{"formula": "tetragonal Ni2CuAuSn8", "sg": "I4/mmm", "xc": "optB88-vdW", "theoretical E_g [eV]": 0.00}
{"formula": "trigonal KMgBiCl6", "sg": "P312", "xc": "r²SCAN", "ρ [g/cc]": 2.957, "average nearest-neighbor distance ⟨d_NN⟩ [angstrom]": 2.614, "length of lattice vector a [angstrom]": 6.812, "length of lattice vector c [angstrom]": 6.778, "average of the 6 shortest interatomic distances from the Bi site [angstrom]": 2.723}
{"formula": "tetragonal Ba2As", "sg": "I4/mmm", "case": "-1.5% biaxial strain in the (100) plane", "xc": "HSE03", "density of states within about 0.2 eV of the Fermi energy [states/eV per atom]": 0.444, "E_strain [meV per atom]": 4.076, "average in-plane normal stress (+ tensile, − compressive) [GPa]": -1.109}
{"formula": "orthorhombic Mg2Pb4S5Se", "sg": "Pmm2", "xc": "r²SCAN", "E_f [eV atom⁻¹]": -0.94}
{"formula": "tetragonal Mg4RhAg", "sg": "P4/mmm", "case": "at 1.5 GPa", "xc": "r²SCAN", "atomic volume [Å^3/atom]": 17.6}
{"formula": "WCrSi2C4", "sg": "P3m1", "case": "on the lattice of WMoSi2C4", "xc": "GGA-PBEsol", "lowest optical-branch frequency at the BZ center (negative for an imaginary mode) [1/cm]": 80.65}
{"formula": "rhombohedral MnCN2 (manganese carbodiimide)", "sg": "R-3m", "xc": "r²SCAN", "magnetic moment per atom [μ_B/atom]": 0.00}
{"formula": "Hf2SnSTe5", "sg": "Cm", "xc": "r2SCAN+D3(BJ)", "E_f [eV atom⁻¹]": -0.78}
{"formula": "tetragonal ZnPtAl5", "sg": "P4/mmm", "case": "on the lattice of MgPtAl5", "xc": "HSE", "remark": "doubtful: the k-mesh, or the interpolation on it, may be too coarse", "density of states within about 0.2 eV of the Fermi energy [states/eV per atom]": 0.402}
{"formula": "Cd6S3Se2Te", "sg": "P3m1", "xc": "r²SCAN", "remark": "without LO-TO splitting", "top zone-centre optical mode [1/cm]": 287}
{"formula": "rhombohedral InAl2BAs4", "sg": "R3m", "xc": "MACE-MPA-0 (machine-learned potential)", "lowest optical-branch frequency at the BZ center (negative for an imaginary mode) [1/cm]": 42.03}
{"formula": "GaSiCN", "sg": "P3m1", "xc": "GGA-PBEsol", "E_f [eV atom⁻¹]": -0.49}
{"formula": "orthorhombic magnesium germanium nitride", "sg": "Pna2_1", "xc": "HSEsol", "theoretical E_g [eV]": 4.08, "lab value": "MgGeN2 (Pna21): band gap = 4.28 eV (film, optical transmittance)"}
{"formula": "rhombohedral HfHgS2", "sg": "R-3m", "xc": "r²SCAN", "remark": "doubtful: the gap is so narrow that the bands may be inverted", "electron effective mass m* [m_0]": 0.43}
{"formula": "tetragonal WVGe", "sg": "P4/nmm", "xc": "r²SCAN", "length of lattice vector a [angstrom]": 3.576, "length of lattice vector c [angstrom]": 6.801, "ρ [g/cc]": 11.74, "average nearest-neighbor distance ⟨d_NN⟩ [angstrom]": 2.555, "average distance between W and its 5 nearest neighbours [angstrom]": 2.595}
{"formula": "orthorhombic Cs4Cu3Ag", "sg": "Pmm2", "case": "+2% biaxial strain in the (001) plane, other dimensions held", "xc": "GGA-PBEsol", "theoretical E_g [eV]": 0.00}
{"formula": "Mg4CdZnO6", "sg": "P2/m", "xc": "GGA-PBEsol", "polycrystalline transverse sound velocity [km s⁻¹]": 4.081, "θ_D from elastic constants [K]": 626.6}
{"formula": "orthorhombic LaGaSe2", "sg": "Pmn2_1", "xc": "HSE", "theoretical lowest direct band-gap energy E_dir [eV]": 2.226, "harmonic average of the effective mass of holes over crystal directions [m_0]": 0.331, "VRH shear modulus G [GPa]": 37.18, "Young's modulus (Voigt–Reuss–Hill average) [GPa]": 92.02, "isotropic Poisson ratio (VRH)": 0.237, "polycrystalline P-wave velocity [km s⁻¹]": 4.202}
{"formula": "orthorhombic LaGeN2F", "sg": "Cmcm", "case": "-2.4% uniaxial strain along [100]", "xc": "DD-RSH-CAM", "theoretical lowest direct band-gap energy E_dir [eV]": 3.361}
{"formula": "Al2NP", "sg": "R3m", "xc": "HSE", "theoretical E_g [eV]": 0.33}
{"formula": "rhombohedral Mg2CdZnO4", "sg": "R-3m", "xc": "N12", "remark": "doubtful", "harmonic average of the effective mass of holes over crystal directions [m_0]": 1.171}
{"formula": "LiTaPtHg", "sg": "F-43m", "xc": "PET-OMat-S (machine-learned potential)", "E_f [eV atom⁻¹]": -0.20}
{"formula": "Y2Sc3N5", "sg": "C2/m", "xc": "PET-MAD-S 1.6 (machine-learned potential)", "remark": "without LO-TO splitting", "top zone-centre optical mode [1/cm]": 601}
{"formula": "hexagonal VWN2", "sg": "P-62m", "xc": "SCAN+rVV10", "density of states within about 0.4 eV of the Fermi energy [states/eV per atom]": 0.489}
{"formula": "tetragonal MgLa2SiO6", "sg": "I4/m", "case": "-1.2% biaxial strain in the (001) plane", "xc": "r²SCAN", "E_strain [meV per atom]": 3.728, "average in-plane normal stress (+ tensile, − compressive) [GPa]": -4.605}
{"formula": "orthorhombic BeZnSeTe", "sg": "Pmm2", "case": "+0.5% uniaxial strain along [001]", "xc": "GGA-PBEsol", "theoretical lowest direct band-gap energy E_dir [eV]": 1.374}
{"formula": "InGa5Sb6", "sg": "Pmm2", "xc": "GGA-PBEsol", "lowest optical-branch frequency at the BZ center (negative for an imaginary mode) [1/cm]": 36.44, "lattice thermal conductivity (κ_xx + κ_yy + κ_zz)/3 at 300 K [W/m·K]": 13.55, "Tr(κ_L)/3 at 300 K with zero isotopic mass variance [W/m·K]": 13.70}
{"formula": "InGaTe2", "sg": "P3m1", "case": "+2.4% biaxial strain in the (0001) plane, other dimensions held", "xc": "r2SCAN+D3(BJ)", "theoretical lowest direct band-gap energy E_dir [eV]": 0.287}
{"formula": "rock-salt rubidium chloride", "xc": "LDA", "VRH shear modulus G [GPa]": 9.76, "Young's modulus (Voigt–Reuss–Hill average) [GPa]": 25.49, "C11 [GPa]": 53.75, "C12 [GPa]": 5.97, "C44 [GPa]": 4.81, "isotropic Poisson ratio (VRH)": 0.306, "lab value": "shear modulus = 7.64 GPa (rock salt, 300 K, Hill average of single-crystal elastic constants, ultrasonic pulse), Young's modulus = 21 GPa (cubic, polycrystal, 293 K), C11 = 37.2 GPa (single crystal, ultrasonic), C12 = 6.09 GPa (single crystal, 259 K), C44 = 4.93 GPa (NaCl structure, single crystal, 4.2 K, adiabatic), Poisson's ratio = 0.29 (cubic, polycrystal, 293 K)"}
{"formula": "rhombohedral ScCd3AlO6", "sg": "R3m", "xc": "GGA-PBEsol", "theoretical lowest direct band-gap energy E_dir [eV]": 0.747}
{"formula": "BaMgAg", "sg": "P4/nmm", "xc": "HSE", "bulk elastic modulus [GPa]": 21}
{"formula": "hexagonal LiIrS2", "sg": "P6_3/mmc", "xc": "HSE", "theoretical E_g [eV]": 1.96}